Calculated properties

Al3N2As (space group P3m1, trigonal)
functional: DFT-PBE
energy of formation: -0.7 eV per atom

VTaNbC3 (space group I4mm, tetragonal)
functional: MACE-MPA-0 (machine-learned potential)
energy of formation: -0.5 eV per atom

Cu3Pt (space group Pm-3m)
functional: DFT-PBEsol
energy of formation: -0.1 eV per atom
observed: formation enthalpy = -43.2 kJ/mol

NbRuRhAl (space group P4mm)
functional: r2SCAN+rVV10
remark: doubtful: it includes the strain energy of another functional's geometry
energy of formation: -0.7 eV per atom

BaPb3Se4 (space group Pm-3m)
functional: DFT-PBE
energy of formation: -0.9 eV per atom

Hf2TiC2N (space group P-3m1, trigonal)
functional: DFT-r2SCAN
remark: doubtful: it includes the strain energy of another functional's geometry
energy of formation: -1.5 eV per atom

AgCuAl (space group P3m1, trigonal)
functional: PET-OMat-S (machine-learned potential)
energy of formation: 0.0 eV per atom

tantalum trialuminide (TaAl3) (space group P4/mmm, tetragonal)
functional: DFT-PBEsol
energy of formation: -0.1 eV per atom
observed: TaAl3 (I4/mmm): formation enthalpy = -26.1 kcal/mol (298 K)

NiAs-type magnesium selenide
functional: DFT-PBE
energy of formation: -1.2 eV per atom
observed: MgSe (phase not stated): formation enthalpy = -65.2 kcal/mol (298 K)

Ga2AlNAs2 (space group I-4m2)
functional: DFT-PBEsol
energy of formation: -0.2 eV per atom

AlWCN (space group P3m1, trigonal)
functional: DFT-PBE
energy of formation: -0.2 eV per atom

NiAs-type SnCu (space group P6_3/mmc, hexagonal)
functional: DFT (LDA)
remark: doubtful: it includes the strain energy of another functional's geometry
energy of formation: 0.0 eV per atom

Au5Sn (space group R32, rhombohedral)
functional: PET-MAD-S 1.6 (machine-learned potential)
energy of formation: 0.0 eV per atom
observed: formation enthalpy = -34.8 kJ/mol, or -0.0601 eV/atom (ζ′, hcp)

Mg2PI (space group R-3m, rhombohedral)
functional: DFT-PBEsol
energy of formation: -0.8 eV per atom

Y4BiAs3 (space group Pm-3m, cubic)
functional: DFT-PBEsol
energy of formation: -1.4 eV per atom

zinc silicon nitride (ZnSiN2) (space group P3m1, trigonal)
functional: PET-OMAD-S+D3(BJ) (machine-learned potential)
energy of formation: -0.7 eV per atom

Pb3GeO8 (space group Immm, orthorhombic)
functional: DFT-PBEsol
energy of formation: -1.1 eV per atom

BeZnS2 (space group P3m1, trigonal)
functional: DFT-PBEsol
energy of formation: -0.9 eV per atom

ordered Mg0.5Zn0.5Se (space group P3m1, trigonal)
functional: MS2
energy of formation: -1.0 eV per atom

ordered GaP0.5Sb0.5 (space group P3m1, trigonal)
functional: DFT-PBE
energy of formation: -0.2 eV per atom

ordered AlP0.5Sb0.5 (space group R3m, rhombohedral)
functional: DFT (LDA)
energy of formation: -0.3 eV per atom

ZrVGe2 (space group P4/mmm, tetragonal)
functional: DFT-r2SCAN
remark: doubtful
energy of formation: -0.3 eV per atom

NiRu2Al3 (space group P-3m1, trigonal)
functional: DFT-r2SCAN
remark: doubtful: it includes the strain energy of another functional's geometry
energy of formation: -0.8 eV per atom

ordered In0.5Al0.5N (space group P3m1, trigonal)
functional: DFT-r2SCAN
energy of formation: -0.7 eV per atom